tetragonal NbTa2C3 (I4/mmm, #139) was studied in DFT (PBEsol), where its crystallographic density Dx equals 12.38 g/cm^3, its avg. NN distance rNN equals 2.205 Å, its a-axis length equals 3.141 Å, its unit cell dimension c equals 13.34 Å and its average Nb-site bond length (6 nearest neighbors) equals 2.229 Å.
Within MEAM (force field), α-Ca (-4.5% (001) biaxial strain) is found to have a strain energy of 12.89 meV per atom and an average in-plane stress (tensile positive) of -1.175 GPa.
Within AM05, tetragonal MgZnO2 (P4/mmm, #123) (-1.2% (001) biaxial strain) is found to have a strain energy of 2.848 meV per atom and an average in-plane stress (tensile positive) of -4.257 GPa.
Within DFT (r2SCAN), Au (Fm-3m) (+3% biaxial strain in the (110) plane) (remark: doubtful) is found to have a strain energy of 14.01 meV per atom.
delafossite ScCuO2 (R-3m) (at 7.5 GPa) was studied in DFT (PBEsol), where its V/N equals 12.0 A^3/atom. Experiment gives ScCuO2 (R-3m) at ambient pressure a volume of 12.75 Å³/atom (diffraction).
Within DFT (r2SCAN), tetragonal TiRuAl (I4mm, #107) is found to have a bulk elastic modulus of 173 GPa.
Within GW (G0W0@PBE), sphalerite ZnSe (at 2 gigapascals) is found to have a calculated band gap of 2.53 eV. In the lab, ZnSe (F-43m) at ambient pressure shows a band gap of 2.58 eV (298 K, direct).
rhombohedral MgSiSe3 (R-3, #148) was studied in DFT (PBEsol), where its crystallographic density Dx equals 4.574 g/cm^3, its avg. NN distance rNN equals 2.495 Å, its a-axis length equals 6.376 Å, its unit cell dimension c equals 17.90 Å and its average Se-site bond length (3 nearest neighbors) equals 2.517 Å.
Within DFT (PBEsol), bcc W (+2% (111) biaxial strain) is found to have a phonon-limited in-plane resistivity ρab at 300 K of 5.873 μΩ cm, an e-ph resistivity at 300 K (I ∥ c) of 5.563 μΩ cm, an EPC constant λ of 0.309 and an electronic MFP λe (T = 300 K) of 16.05 nm. When unstrained W (Im-3m) is measured, the electron–phonon coupling constant is 0.28 (bulk value). When unstrained W (bcc, Im-3m) is measured, the resistivity is 5.6 μΩ cm and the resistivity is 5.65 μΩ cm (293 K).
Within DFT (r2SCAN), damiaoite (PtIn2) is found to have an EPC constant λ of 0.330 and an electronic MFP λe (T = 300 K) of 17.68 nm.
Within DFT (LDA), trigonal Al2GaN3 (P-3m1, #164) is found to have a calculated band gap of 2.74 eV. In the lab, Al2GaN3 (alloy, P63mc) shows a band gap of 4.87 eV (film, optical transmittance and reflectance).
Within DFT (PBE), O3-NaRhO2 (R-3m, #166) is found to have a calculated band gap of 1.18 eV. In experiments on it, the band gap is 1.8 eV (298 K, UV-vis diffuse reflectance).
cubic NaH (Fm-3m, #225) (at 6 gigapascals) was studied in DFT (PBEsol) (remark: without LO-TO splitting), where its maximum zone-center phonon frequency (no LO-TO splitting) equals 698 1/cm. In experiments on NaH (Fm-3m) at ambient pressure, the highest zone-centre phonon is 500.3 cm⁻¹ (powder, zone-centre TO phonon).
Within DFT (PBE), zinc-blende AlAs (F-43m, #216) (-2% (111) biaxial strain) is found to have an electron effective mass of 0.32 m0. In the lab, unstrained AlAs (F-43m) shows an electron mass of 0.71 m_e (density-of-states, X minimum).
Within DFT (PBEsol), MoCo2Ag (P4/mmm) is found to have a bulk elastic modulus of 237 GPa.
Within PET-OMAD-S (machine-learned potential), tetragonal GaAlN2 (P4/mmm, #123) is found to have a polycrystalline shear modulus in the Voigt-Reuss-Hill approximation of 171.1 GPa, a polycrystalline Young's modulus (Hill) of 410.9 GPa, an elastic modulus C11 of 509.5 GPa, an elastic modulus C12 of 18.85 GPa, an elastic modulus C13 of 159.1 GPa and an elastic modulus C33 of 367.5 GPa.
Within GLLB-SC, trigonal BAlN2 (P3m1, #156) is found to have a hole effective mass (harmonic mean over directions) of 0.831 m0.
ilmenite CdTiO3 (R-3) was studied in LAK (remark: doubtful: it includes the strain energy of another functional's geometry), where its E_f equals -2.64 eV/atom. In the lab, CdTiO3 (R-3) shows a formation enthalpy of -1231 kJ/mol (298 K, Barin's thermochemical tables).
cubic Ru4Ti3Al (Im-3m, #229) was studied in MACE-MPA-0 (machine-learned potential), where its V/N equals 14.3 A^3/atom.
hcp Zn (+4.5% (11-20) biaxial strain, out-of-plane dimension fixed) was studied in DFT (LDA), where its electronic density of states near the Fermi level (within about 0.2 eV) equals 0.237 states/eV per atom, its Fermi velocity averaged over the Fermi surface equals 13.08 10⁵ m/s, its strain energy equals 35.21 meV per atom and its average in-plane stress (tensile positive) equals 7.837 GPa.
rhombohedral NaNCO (R3m, #160) (-1% (11-20) biaxial strain) was studied in DFT (PBEsol), where its V/N equals 14.1 A^3/atom. In experiments on unstrained NaNCO (R3m), the volume is 13.93 Å³/atom (diffraction).
Within DFT (PBEsol), orthorhombic Si2P2O (Cmc21, #36) is found to have an electron effective mass of 0.42 m0.
KAuF4 (I4/mcm) was studied in DFT (PBEsol), where its V/N equals 17.2 A^3/atom. Experimentally, it has a volume of 17.01 Å³/atom (diffraction).
Within DFT (PBEsol), β-brass (CuZn) (Pm-3m, #221) (+1% (111) biaxial strain) is found to have an electronic density of states near the Fermi level (within about 0.2 eV) of 0.246 states/eV per atom, a Fermi velocity averaged over the Fermi surface of 13.35 10⁵ m/s, a ħω_p (directional average) of 9.730 eV, an ωp (basal plane) of 9.723 eV, a free-carrier plasma energy in the c direction of 9.744 eV and a ρ × λ (directional average) of 7.054 10⁻¹⁶ Ω m².